First-principles data

Formula	Symmetry	System	Method	Remark	Result	experiment
iron tetranitride (FeN4)	P-1, #2	-3% (001) biaxial strain, out-of-plane dimension fixed	PET-OMat-S (machine-learned potential)	without LO-TO splitting	ω_max(Γ) 1229 cm⁻¹	-
K2Ca2SbBi	P4mm, #99	-	SCAN	-	theoretical minimum vertical band gap 1.723 eV	-
ordered In0.25Al0.75N	Pm, #6	-	PBEsol on HSE06 bands + SOC	-	directionally averaged electron mobility at room temperature 659.5 cm²/(V s); directionally averaged electron mobility in the plane of the applied strain at room temperature 635.3 cm²/(V s); out-of-plane component of the electron mobility μ_n under in-plane strain (300 K) 708.0 cm²/(V s); one-third of the trace of the hole mobility tensor at room temperature 44.71 cm²/(V s); average μ_h in the strain plane at room temperature 15.87 cm²/(V s); out-of-plane hole mobility at room temperature (normal to the strain plane) 102.4 cm²/(V s)	-
AcAg2BSe4	I222, #23	-	vdW-DF2	-	mean atomic volume 25.6 Å³/atom	-
L12 ZrIr3	Pm-3m	on the lattice of ZrPt3	r²SCAN+rVV10	-	DOS within ~0.2 eV of E_F 0.706 states/eV per atom; average Fermi velocity 4.919 10⁵ m/s	-
smithsonite (zinc(II) carbonate)	-	at a pressure of 4.5 GPa	r2SCAN	without LO-TO splitting	ω_max(Γ) 1438 cm⁻¹	ZnCO3 (R-3c) at ambient pressure: highest zone-centre phonon = 1408 cm⁻¹ (powder, Raman)
Pt5PdSi3	Amm2, #38	-	HSE06	-	DOS within ~0.2 eV of E_F 0.166 states/eV per atom	-
IrAsTe	Pmn21, #31	-	SevenNet-0 (machine-learned potential)	without LO-TO splitting	ω_max(Γ) 210 cm⁻¹	-
Ca3GeO	Imma	-	PBEsol	-	mean atomic volume 20.4 Å³/atom	Ca3GeO (Pm-3m): volume = 21.14 Å³/atom (diffraction)
Cs4ZnSb2	R-3m, #166	-	PET-MAD-S 1.6 (machine-learned potential)	-	C44 4.12 GPa; Voigt-Reuss-Hill Poisson ratio ν_VRH 0.285; speed of sound (longitudinal, polycrystalline) 2.130 km s⁻¹; transverse elastic wave velocity in the polycrystal 1.167 km s⁻¹; elastic Debye temperature θ_D 102.9 K	-
TaPt2S3Se3	P3m1, #156	ε_[1-100] = -1.6%, uniaxial	r²SCAN+D3(BJ)	without LO-TO splitting	ω_max(Γ) 342 cm⁻¹	-
V4SiC2S	P-6m2, #187	constrained to the Ti4SiC2S lattice	PBEsol	-	phonon contribution to the basal-plane electrical resistivity at room temperature 39.44 μΩ-cm; phonon-limited electrical resistivity ρ_c at room temperature 107.2 μΩ-cm; electron-phonon mass enhancement parameter λ 0.678; average distance an electron travels between collisions at room temperature 2.389 nm	-
W2Co3Cu	R-3m, #166	constrained to the Nb2Co3Cu lattice	r2SCAN	doubtful: the cells may be in different spin or electronic states, so their differences needn't come from the stated change; without LO-TO splitting	ω_max(Γ) 412 cm⁻¹	-
TiSnPtS6	P3m1, #156	-	HSE06+D3(BJ)	-	bulk modulus B 52 GPa	-
Cs2CaMnBr6	P-3m1, #164	-	HSE06	-	lowest zone-center optical phonon frequency (negative if imaginary) 19.50 cm⁻¹	-
CaGa3Al4	P4/mmm, #123	-	vdW-DF-cx	-	DOS within ~0.2 eV of E_F 0.292 states/eV per atom	-
Ti4InAlC2	P-6m2, #187	-	PET-MAD-S 1.6 (machine-learned potential)	-	modulus of rigidity (Hill average) 104.0 GPa; Hill Young's modulus E_H 247.6 GPa; C11 279.9 GPa; C12 66.31 GPa; C13 64.71 GPa; C33 248.2 GPa	-
Cd3ZnS2Se2	P3m1, #156	-	PBEsol	-	formation energy -0.62 eV atom⁻¹	-
Al3PAs2	Pmm2, #25	constrained to the Ga3PAs2 lattice	r2SCAN	-	mean nearest-neighbour distance 2.405 angstrom; average of the 4 shortest interatomic distances from the Al site 2.422 angstrom	-
TiZn5	Cmmm, #65	-	PET-MAD-S 1.6 (machine-learned potential)	-	mean atomic volume 14.5 Å³/atom	-
Ta2WMoP4	Amm2, #38	-	PET-OMat-S (machine-learned potential)	-	modulus of rigidity (Hill average) 125.3 GPa; Hill Young's modulus E_H 312.4 GPa; Voigt-Reuss-Hill Poisson ratio ν_VRH 0.247; speed of sound (longitudinal, polycrystalline) 5.976 km s⁻¹; transverse elastic wave velocity in the polycrystal 3.466 km s⁻¹; elastic Debye temperature θ_D 461.9 K	-
strontium hafnium oxide (SrHfO3)	Imma, #74	constrained to the SrPtO3 lattice	evGW@r²SCAN	-	theoretical minimum vertical band gap 6.545 eV	SrHfO3 (Pnma): band gap = 6.1 eV (film, spectroscopic ellipsometry)
Ta3Mo3Al2C4	P3m1, #156	-	HSE06	doubtful: it includes the strain energy of another functional's geometry	formation energy -0.27 eV atom⁻¹	-
Mg2HfZrAu4	P4/mmm, #123	-	HSE06	-	theoretical bandgap energy 0.00 eV	-
Y3Zr2N4	P-3m1	-	OFR2	-	mean atomic volume 15.0 Å³/atom	-
TiCoAgCu	P4mm, #99	at a pressure of 2 GPa	PET-OMat-S (machine-learned potential)	-	mean atomic volume 14.0 Å³/atom	-
CoPd5	P-62m, #189	(10-10) in-plane biaxial strain of +0.75%	PBEsol+DMFT	-	maximum long-time d-shell magnetic moment in the paramagnetic phase 1.942 μ_B; largest instantaneous d-shell moment m_inst 2.058 μ_B	-
Cu2Zn3	R-3m	-	r2SCAN	-	mean atomic volume 12.7 Å³/atom	-
LiPdH	P4/mmm	-	LDA	-	DOS within ~0.2 eV of E_F 0.143 states/eV per atom	-
MgCd2Zn2S5	Imm2	+1% biaxial strain in the (001) plane, other dimensions held	HSE06	-	mean nearest-neighbour distance 2.451 angstrom; shortest Cd nearest-neighbour distance 2.543 angstrom; d_max from Cd to its first coordination shell 2.548 angstrom	-
V5Ru	Cmmm, #65	(100) in-plane biaxial strain of +1.5%	r2SCAN	without LO-TO splitting	ω_max(Γ) 296 cm⁻¹	-
8H-zinc monosulfide	-	at a pressure of 3 GPa	r²SCAN+D4	-	mean atomic volume 18.7 Å³/atom	ZnS (8-layer polytype, P63mc) at ambient pressure: volume = 19.71 Å³/atom (diffraction)